* Te (tellurium) [Pm-3m, no. 221], starting from the R-3m structure: PET-OMat-S (machine-learned potential) (remark: doubtful: it includes the strain energy of another functional's geometry) E − E(Pm-3m) -0.59 meV/atom
* Mg6O7Zn [R-3m, no. 166], under biaxial strain of -2.25% in the (10-10) plane: rigid-ion Morse (force field) mean atomic volume 9.2 Å³ per atom
* MgO3Zn2 [P2/m, no. 10]: PBE lattice constant a 5.270 Å, lattice parameter b 3.049 Å, c-axis length 7.456 Å, theoretical density 5.629 g/cm³, average nearest-neighbor distance 2.144 Å, lattice angle β of the conventional cell 90.07 deg
* HfN4Nb2Ta [P2/m, no. 10]: PET-OMat-S (machine-learned potential) (remark: without LO-TO splitting) highest optical phonon frequency at Γ 532 cm^-1
* InTe5Tl [I-4, no. 82], I-4 ordering, 100% unlike pairs: PBEsol mean atomic volume 33.5 Å³ per atom
* HfO8Sn3 [Cmmm, no. 65], under biaxial strain of -1.5% in the (001) plane, other dimensions fixed: PBE (remark: without LO-TO splitting) highest optical phonon frequency at Γ 765 cm^-1
* NaAgO [F-43m], -1% biaxial strain in the (001) plane: PBEsol (remark: without LO-TO splitting) highest optical phonon frequency at Γ 255 cm^-1
* O4TiW [Cmmm, no. 65], ε_[010] = +2%, uniaxial: PET-MAD-S 1.6 (machine-learned potential) mean atomic volume 10.9 Å³ per atom
* CaHgOS [P63mc, no. 186]: mBJ hole effective mass mh* harmonically averaged over directions 0.766 m_0
* CdHfO3 (cadmium hafnate) [R3c, no. 161]: PBEsol mean atomic volume 12.6 Å³ per atom
* ordered Hf0.5Ti0.5N [P4/mmm, no. 123], pressurized to 7.5 GPa: PET-OMAD-S (machine-learned potential) mean atomic volume 10.2 Å³ per atom
* BiHf2NaO6 [R3, no. 146]: PBEsol formation enthalpy -2.69 eV per atom
* Heusler Co2FeGe: LDA calculated band-gap energy 0.00 eV
* LaCuOSe (lanthanum copper oxyselenide) [P4/nmm, no. 129], under biaxial strain of -1.5% in the (110) plane, other dimensions fixed: AM05 (remark: doubtful) CBM effective mass 0.43 m_0
* ζ-niobium pentoxide, ε_[010] = -1.6%, uniaxial: PBEsol calculated band-gap energy 2.57 eV [measured: unstrained Nb2O5 (U3O8 type): band gap 3.3 eV]
* ordered ZrSn0.5Si0.5O4 [Pmmm, no. 47]: PBEsol softest optical mode frequency at q = 0 (negative if unstable) -117.3 cm^-1, mean electronic dielectric constant ε∞ 4.656, directionally averaged long-wavelength refractive index 2.158
* Na3AuO2 [R-3c]: PBE CBM effective mass 0.96 m_0
* Al2PAs [P-4m2], +4.5% shear strain between [100] and [001]: PET-OMAD-S (machine-learned potential) E_strain 7.037 meV/atom, shear stress 2.300 GPa
* Pt2InP [Pmn21], +1% uniaxial strain along [001]: PET-OMAD-S (machine-learned potential) mean atomic volume 16.8 Å³ per atom
* BN2Sb [Cmm2, no. 35]: LDA N(E) within ~0.4 eV of EF 0.355 states/eV per atom
* chalcopyrite silver indium sulfide [I-42d, no. 122]: r2SCAN+D3(BJ) mean atomic volume 24.2 Å³ per atom [measured: volume 24.16 Å³/atom (diffraction)]
* YbYH2O4 [Pm]: MACE-MPA-0 (machine-learned potential) (remark: without LO-TO splitting) highest optical phonon frequency at Γ 3637 cm^-1
* Br4CuSb [P2/m, no. 10]: vdW-DF2 mean atomic volume 30.7 Å³ per atom
* Al2InO6Sc [R3, no. 146], under biaxial strain of +2% in the (10-10) plane: PBEsol c-axis length 13.52 Å, theoretical density 5.016 g/cm³, average nearest-neighbor distance 1.933 Å, shortest O–X distance (X in the first shell) 1.883 Å, longest O bond length in the first coordination shell 2.303 Å, ε⊥ (normal to the (10-10) plane) -1.355 %
* CdB2CGe [Ima2], at 9 GPa: PBEsol N(E) within ~0.2 eV of EF 0.221 states/eV per atom
* Cs2F5OV [Cmcm, no. 63]: PBE+U formation enthalpy -3.01 eV per atom
* β-CrPO4 [Cmcm], -3% biaxial strain in the (001) plane: rSCAN (remark: not the ground state) highest spin moment of any atom 2.858 μB [measured: CrPO4 (Cmcm): ordered moment 2.55 μB (for Cr, give or take 0.1, at 5 K, by neutron diffraction, on a powder)]
* TiC2 (titanium dicarbide) [P6/mmm, no. 191]: SCAN N(E) within ~0.2 eV of EF 0.256 states/eV per atom, Fermi velocity averaged over the Fermi surface 5.645 10⁵ m/s
* BiLiSe6Zr2 [Pmm2, no. 25], pressurized to 2 GPa: HSE06@PBE calculated band-gap energy 1.18 eV
* Hg2Te3Zn [Imm2, no. 44]: PET-OMAD-S+D3(BJ) (machine-learned potential) (remark: without LO-TO splitting) highest optical phonon frequency at Γ 190 cm^-1
* Ba2Bi2Zn [Ibam, no. 72], under biaxial strain of -3% in the (010) plane: PW91 (remark: doubtful: the gap is so narrow that the bands may be crossed or inverted) calculated band-gap energy 0.08 eV
* ordered GaP0.4As0.6 [Imm2, no. 44]: HSEsol calculated minimum vertical band gap 1.806 eV [measured: GaP0.4As0.6 (alloy, F-43m): band gap 1.91 eV (300 K)]